Bi<sub>4</sub>GeSTe<sub>6</sub> [P-3m1] by optPBE-vdW → m<sub>e</sub>* 0.22 m_e
AuCu<sub>2</sub>Zr [Pmm2] by PBEsol → ΔE<sub>f</sub> -0.21 eV atom⁻¹
CoRe<sub>2</sub>Sn<sub>3</sub> [Cmmm] by HSEsol → calculated bandgap 0.00 eV
TiZn [Cmmm] by optB88-vdW → density of states N(E) averaged over approximately E<sub>F</sub> ± 0.4 eV 0.779 states/eV per atom
cassiterite (O<sub>2</sub>Sn), ε<sub>biax</sub> = +0.75% in the (100) plane by HISS → average volume per atom 11.8 Å³ per atom [experiment: unstrained O2Sn (P42/mnm): volume = 11.97 Å³/atom (diffraction)]
Ge<sub>2</sub>H<sub>6</sub>KNa [Pm] by LDA → ΔE<sub>f</sub> -0.19 eV atom⁻¹
CoSn<sub>2</sub> [Fm-3m], ε<sub>biax</sub> = -0.5% in the (001) plane by HSE06 → average volume per atom 18.8 Å³ per atom [experiment: unstrained CoSn2 (I4/mcm): volume = 18.42 Å³/atom (diffraction)]
SnSiO4 [I-4], at 2.5 GPa by PBEsol → average volume per atom 15.8 Å³ per atom
OTi<sub>6</sub> [P-31m], +3.6% axial strain along [0001] at fixed cross-section by GFN1-xTB (tight binding) → strain energy 16.91 meV/atom, axial stress under uniaxial loading (tensile positive) 7.872 GPa
CaCl2 [P-3m1] by rev-vdW-DF2 (remark: without LO-TO splitting) → ω<sub>max</sub>(Γ) 246 cm-1
AuCa<sub>2</sub>Pd [P4/mmm] by r2SCAN → elastic stiffness constant C<sub>13</sub> 42.48 GPa, elastic stiffness constant C<sub>33</sub> 91.48 GPa, elastic stiffness constant C<sub>44</sub> 27.44 GPa, Poisson's ratio (Hill) 0.306, longitudinal wave speed c<sub>L</sub> in a polycrystal 3.625 km s⁻¹, polycrystalline shear wave velocity 1.916 km s⁻¹
Pb<sub>3</sub>S<sub>5</sub>Zn<sub>2</sub> [C2/m] by PBEsol → polycrystalline shear wave velocity 1.686 km s⁻¹, θ<sub>D</sub>^el 193.1 K
TaNS [C2/m] by BLYP → harmonic mean of the directional hole effective masses 1.112 m_e
AlB<sub>2</sub>N<sub>3</sub> [P3m1], under an applied pressure of 1.5 GPa by r2SCAN → average volume per atom 7.4 Å³ per atom
CaRaSe₂ [R-3m], at the lattice parameters of RaPbSe₂ by PBEsol → lowest optical phonon frequency at Γ (imaginary shown as negative) 73.74 cm-1, direction-averaged optical dielectric constant 5.617, long-wavelength refractive index n<sub>∞</sub> averaged over polarisation directions 2.370, birefringence n<sub>∥</sub> − n<sub>⊥</sub> relative to the optic axis 0.030
chalcopyrite CuInS<sub>2</sub> [I-42d] by HSE06 → average volume per atom 21.5 Å³ per atom [experiment: volume = 21.20 Å³/atom (diffraction)]
C<sub>4</sub>Co<sub>4</sub>LuY<sub>3</sub> [I-42m] by HSE06 (remark: doubtful) → average volume per atom 15.5 Å³ per atom
NOSb [P3<sub>2</sub>] by r2SCAN → ρ 4.999 g/cm3, avg. NN distance r<sub>NN</sub> 1.927 Å, a 5.308 Å, unit-cell edge length c 6.200 Å, mean Sb-site bond distance (CN = 4) 1.935 Å
Al<sub>2</sub>Pt<sub>3</sub>Sc [P4/mmm], at the lattice parameters of ScIr<sub>3</sub>Al<sub>2</sub> by vdW-DF-C09 → density of states N(E) averaged over approximately E<sub>F</sub> ± 0.2 eV 0.405 states/eV per atom
Si<sub>2</sub>SrY [Amm2] by PBEsol → bulk modulus B<sub>0</sub> 65 GPa
Li<sub>2</sub>N<sub>2</sub>Sn [P-3m1] by PBEsol → maximum zone-centre vibrational frequency of the computational cell 603.6 cm-1
SiSb2Te4 [R-3m] by r²SCAN+rVV10 (remark: without LO-TO splitting) → ω<sub>max</sub>(Γ) 231 cm-1
chalcopyrite CuAlS2 [I-42d] by r2SCAN (remark: without LO-TO splitting) → ω<sub>max</sub>(Γ) 442 cm-1 [experiment: highest zone-centre phonon = 446 cm⁻¹ (single crystal, 300 K, Raman scattering)]
CaBiPO6 [P312] by DD-RSH-CAM → calculated bandgap 4.55 eV